Computed values

At the PBEsol level, hexagonal Ag5Sn (P-62m) ((0001) in-plane biaxial strain of -1%) shows a min. optical phonon freq. at Γ (imag. as negative) of 64.66 cm^-1. At the r2SCAN level, monoclinic CsRbLi2SnSe4 (P2) shows a min. optical phonon freq. at Γ (imag. as negative) of 28.12 cm^-1. According to PBEsol, AcAlF6 (R-3m) (at 8 GPa) has a min. optical phonon freq. at Γ (imag. as negative) of -81.00 cm^-1, an average electronic part of the relative permittivity of 2.592, an orientationally averaged refractive index in the long-wavelength limit of 1.610 and a signed birefringence (nε − nω) of 0.016. At the HSE06 level, LaPdAs (I41md) shows a min. optical phonon freq. at Γ (imag. as negative) of 43.57 cm^-1. At the PBEsol level, tetragonal Zr2RuHg (P4/mmm) shows a min. optical phonon freq. at Γ (imag. as negative) of 80.34 cm^-1. According to r2SCAN, orthorhombic LiAl2TaO6 (Pnnm) has a min. optical phonon freq. at Γ (imag. as negative) of -285.1 cm^-1, an average electronic part of the relative permittivity of 3.715 and an orientationally averaged refractive index in the long-wavelength limit of 1.927. According to HSE06, AlB2-type ZrB2 (P6/mmm) (+4.5% shear strain between [11-20] and [1-100]) has a min. optical phonon freq. at Γ (imag. as negative) of 449.9 cm^-1. According to HSE06, hexagonal WAs2 (P6422) has a min. optical phonon freq. at Γ (imag. as negative) of -104.4 cm^-1. At the rVV10 level, trigonal Mo2S2SeTe (P3m1) shows a min. optical phonon freq. at Γ (imag. as negative) of 23.53 cm^-1. According to r2SCAN, triclinic Cu2GaAlOSe3 (P1) (fixed Cu2InAlOSe3 cell) has a min. optical phonon freq. at Γ (imag. as negative) of 51.99 cm^-1. According to r2SCAN, rhombohedral Hg2Zn3S2Te3 (R3m) ((10-10) in-plane biaxial strain of +1%) has a min. optical phonon freq. at Γ (imag. as negative) of 19.15 cm^-1. According to rVV10, 3R-MoSe2 (R3m) has a min. optical phonon freq. at Γ (imag. as negative) of 157.9 cm^-1, an average lattice thermal conductivity at 300 K of 26.16 W/m-K, a phonon thermal conductivity κph in the plane normal to c at 300 K of 37.64 W/m-K and an isotopically pure lattice thermal conductivity κ_pure at 300 K, averaged over x, y and z of 28.37 W/m-K. When MoSe2 (P63/mmc) is measured, the thermal conductivity is 30 W/(m K) (in the basal plane, 295 K, frequency-domain magneto-optical Kerr effect) and the thermal conductivity is 35 W/(m K) (in the basal plane, 295 K, time-domain thermoreflectance). According to PBEsol, tetragonal YPd6Zn (P4/mmm) has a min. optical phonon freq. at Γ (imag. as negative) of 97.14 cm^-1, an ab-plane electron-phonon resistivity at 300 K of 23.09 μΩ cm, a phonon contribution to the c-axis resistivity at 300 K of 24.05 μΩ cm, a total EPC strength λ of 0.325 and an electronic mean free path ℓ at 300 K of 6.513 nm. According to PET-OMAD-S (machine-learned potential), tetragonal InAl4N2As3 (I-4m2) (fixed GaAl4N2As3 cell) has a min. optical phonon freq. at Γ (imag. as negative) of 35.60 cm^-1. According to PBEsol, tetragonal ordered Hg0.2Zn0.8S (I-4m2) has a min. optical phonon freq. at Γ (imag. as negative) of 30.31 cm^-1. At the rVV10 level, alpha-GaTe (+1.5% uniaxial deformation along [010]) shows a min. optical phonon freq. at Γ (imag. as negative) of 38.57 cm^-1.